First-principles data

[PBE] intermetallic In₃Pb₂ (space group C2/m, No. 12): volume = 29.1 Å³/atom
[r2SCAN] rocksalt GeSe (space group Fm3̄m, No. 225): volume = 22.2 Å³/atom [experimental value: GeSe (Pnma): volume = 22.91 Å³/atom (diffraction)]
[PBE] cubic CaF₂: lowest optical phonon at the zone centre (negative if imaginary) = 233.6 cm⁻¹
[PBEsol] rocksalt ZnO (space group Fm3̄m, No. 225), applied [110]–[001] shear of +3%: calculated smallest direct gap = 1.764 eV [experimental value: unstrained ZnO (P63mc): band gap = 3.4 eV (0 K)]
[r2SCAN] Nb₄CN₃ (space group Pm3̄m, No. 221), same cell size and shape as Hf₄CN₃: Poisson's ratio (Hill average) = 0.267, longitudinal speed of sound in a polycrystal = 7.252 km/s, transverse speed of sound in a polycrystal = 4.089 km/s, elastic Debye temperature = 596.5 K
[r2SCAN] Ca2WVO6 (space group P21/c): largest spin moment on one atom = 2.370 μB
[LDA] Mg₄SiGe (space group R3̄m, No. 166) (remark: doubtful; without LO-TO splitting): highest zone-center phonon = 290 cm-1
[HSE06@PBE] Ga₃InSe₃S (space group P3m1, No. 156): calculated band gap = 1.51 eV
[PBEsol] delta′-NbN (space group P63/mmc), +1.6% biaxial strain in the (0001) plane, other dimensions held (remark: without LO-TO splitting): highest zone-center phonon = 634 cm-1
[SevenNet-0 (machine-learned potential)] TaSbO5 (space group Pm), +0.8% biaxial strain in the (100) plane (remark: doubtful): energy relative to the unstrained cell = 2.014 meV/atom, mean in-plane stress, positive in tension = 2.860 GPa
[PBE+D3(BJ)] 1T-HfSe2 (space group P-3m1): bulk modulus = 37 GPa
[PBE0] Sr2ZrTiO6 (space group P4/mmm), P4/mmm order with 33% unlike pairs: calculated band gap = 4.11 eV
[PET-OMAD-S+D3(BJ) (machine-learned potential)] indium telluride (InTe) (space group P6₃/mmc, No. 194): elastic constant C44 = 11.15 GPa
[r2SCAN] hcp Pd: volume = 15.1 Å³/atom [experimental value: Pd (Fm-3m): volume = 14.71 Å³/atom (diffraction)]
[PBEsol] cubic TaAgO₃, (001) biaxial strain, ε = +4.5%: electron effective mass = 0.32 m_e
[PBE] intermetallic EuCa (space group P4/mmm, No. 123) (remark: not the ground state; doubtful): density of states within about 0.2 eV of the Fermi level = 1.541 states/eV per atom, spin polarisation near the Fermi level = 42.05 %
[PBEsol] magnesium zinc tungsten nitride (Mg₃Zn₃W₂N₈) (space group Pm, No. 6), (001) biaxial strain, ε = +1.5%: hole mass (harmonic mean over directions) = 1.316 m_e, energy relative to the unstrained cell = 3.794 meV/atom, mean in-plane stress, positive in tension = 3.342 GPa
[MACE-MPA-0 (machine-learned potential)] cadmium magnesium zinc selenide (Cd₂MgZnSe₄) (space group P222₁, No. 17): bulk modulus = 44 GPa
[PBE] Nb₃TaC₂N₂ (space group R3̄m, No. 166): volume = 11.0 Å³/atom
[PBEsol] GeHf3O8 (space group C2), +2.25% shear strain between [001] and [010]: energy relative to the unstrained cell = 0.812 meV/atom, shear stress = 0.445 GPa
[PBE] α-cristobalite SiO₂: energy relative to the P1 structure = -40.46 meV/atom
[LDA] ScAl5N6 (space group R3), +2% biaxial strain in the (11-20) plane: lattice constant a = 5.564 Å, lattice constant c = 15.08 Å, density = 3.312 g/cm³, mean distance to the nearest neighbour = 1.904 Å, shortest distance from N to its first shell of neighbours = 1.867 Å, longest distance from N to its first shell of neighbours = 2.075 Å
[PBEsol] cadmium magnesium telluride (CdMgTe₂) (space group P4̄m2, No. 115): formation energy = -0.59 eV/atom
[optB86b-vdW] SnGeS₃Se (space group P1, No. 1), (001) biaxial strain, ε∥ = +3%, ε⊥ = 0 (remark: doubtful): hole mass (harmonic mean over directions) = 1.237 m_e
[GFN1-xTB (tight binding)] Al₂PAs (space group R3m, No. 160): elastic constant C44 = 29.40 GPa, Poisson's ratio (Hill average) = 0.290, Vickers hardness (empirical estimate) = 5.069 GPa, longitudinal speed of sound in a polycrystal = 6.056 km/s, transverse speed of sound in a polycrystal = 3.294 km/s, elastic Debye temperature = 393.8 K
[PET-MAD-S 1.6 (machine-learned potential)] thallium aluminum selenide (TlAlSe₂) (space group I4/mcm, No. 140), (100) biaxial strain, ε = +2.25%: volume = 27.3 Å³/atom
[PBEsol] CdZn3SSe3 (space group R3m): elastic Debye temperature = 256.5 K
[PBE] Mg₄SSe₃ (space group Cc, No. 9) (remark: doubtful: it includes the strain energy of another functional's geometry): formation energy = -1.27 eV/atom
[SCAN] Sc₂Se₂Te (space group R3m, No. 160) (remark: doubtful: it includes the strain energy of another functional's geometry): formation energy = -1.66 eV/atom
[PBE] Li7Sn2 (space group Cmmm): lattice constant a = 9.841 Å, lattice constant b = 13.80 Å, lattice constant c = 4.703 Å, density = 2.974 g/cm³, mean distance to the nearest neighbour = 2.743 Å [experimental value: a = 9.8, b = 13.8, c = 4.75 Å (diffraction, on the paper's own axes), density = 2.99 g/cm³ (orthorhombic, directly measured density)]
[PBEsol] GaAl4Sb5 (space group Imm2), +1.5% biaxial strain in the (100) plane: calculated smallest direct gap = 0.819 eV [experimental value: Al0.8Ga0.2Sb (alloy, F-43m): band gap = 1.49 eV (300 K, cast ingot, p-type 8.6e17 to 2.8e18 cm-3, optical)]
[PBEsol] NbAs2 (space group C2/m), started as C2: shortest distance from Nb to another atom = 2.648 Å